Simulation summary

We ran HISS on Li2AlInSe4 [I-4] and found that its volume is 24.4 Å³/atom.

When CdMg2SeTe2 [C222] is calculated with HSE06, the volume is 28.1 Å³/atom.

When K2HgPbO4 [P2/m] is calculated with r2SCAN, the volume is 15.9 Å³/atom.

We ran PBEsol on AuCu6Ge [P-6m2] and found that its volume is 12.5 Å³/atom.

When Y5In [P4/mmm] is calculated with LDA, the volume is 28.1 Å³/atom.

We ran r2SCAN on LaCo2B2 [I4/mmm] and found that its volume is 13.2 Å³/atom.

We ran HSE06 on TiAlC2 [P-6m2] and found that its volume is 11.7 Å³/atom.

We ran BEEF-vdW on 2H-vanadium(IV) sulfide and found that its volume is 19.0 Å³/atom.

We ran r2SCAN on SnCdS2 [R-3m] and found that its volume is 22.5 Å³/atom.

We ran PBEsol on TlScF6 [R-3] (remark: doubtful: two programs disagree under PBEsol) and found that its volume is 16.4 Å³/atom.

We ran SCAN on Hf3InN [Pmmm] and found that its volume is 17.5 Å³/atom.

We ran r2SCAN on ZnGaAlSO3 [P1] and found that its volume is 14.2 Å³/atom.

When BaInSnH [P3m1] is calculated with HSE06, the volume is 26.8 Å³/atom.

We ran r2SCAN on HfTiSi [Ima2] and found that its volume is 17.1 Å³/atom.

We ran HSE06 on BiGaF6 [R-3] (+0.5% equibiaxial strain in (11-20)) and found that its volume is 16.6 Å³/atom.

We ran PET-OMat-S (machine-learned potential) on Y10PN [P2/m] (+1% equibiaxial strain in (001)) and found that its volume is 29.1 Å³/atom.

We ran PET-MAD-S 1.6 (machine-learned potential) on PtAu2 [I4/mmm] and found that its volume is 16.9 Å³/atom.

When SrCaPt2Ga [Imm2] (-1% biaxial strain in the (010) plane) is calculated with HSE06, the volume is 22.3 Å³/atom.

When Mg6PtGa2 [P-62m] is calculated with PBEsol, the volume is 18.9 Å³/atom.

We ran rigid-ion Morse (force field) on MgZn3O4 [P3m1] (ε_[0001] = +1.5%, uniaxial) and found that its volume is 11.8 Å³/atom.

We ran MACE-MPA-0 (machine-learned potential) on AuB4 [R-3m] and found that its volume is 8.9 Å³/atom.

When rock salt aluminium nitride (10 GPa) is calculated with PET-OMat-S (machine-learned potential), the volume is 8.1 Å³/atom. When AlN (P63mc) at ambient pressure is measured, the volume is 10.43 Å³/atom (diffraction).

When MgNb2Si2 [P4/mbm] is calculated with PET-OMat-S (machine-learned potential), the volume is 16.2 Å³/atom.

When CdHg3ZnSe5 [Imm2] is calculated with SOGGA11, the volume is 30.7 Å³/atom.

We ran LDA on MgCdSe2 [P-4m2] (+0.75% equibiaxial strain in (100)) and found that its volume is 26.6 Å³/atom.

When LaFBr2 [P6_3/mmc] is calculated with r2SCAN+rVV10, the volume is 26.7 Å³/atom.

When Pb3MgS2Se2 [R-3m] is calculated with HSE06, the volume is 25.6 Å³/atom.

We ran MACE-MPA-0 (machine-learned potential) on LaRh2Pt3 [Cmmm] and found that its volume is 18.7 Å³/atom.

When CsInSe2 [I-4m2] is calculated with SG4, the volume is 32.1 Å³/atom.

When In2GeO [R-3m] is calculated with PBEsol, the volume is 18.9 Å³/atom.

When TiIn3 [I4/mmm] is calculated with PBEsol, the volume is 20.5 Å³/atom.

When Rb2Ag2ThO4 [C2/m] is calculated with PBEsol, the volume is 19.1 Å³/atom.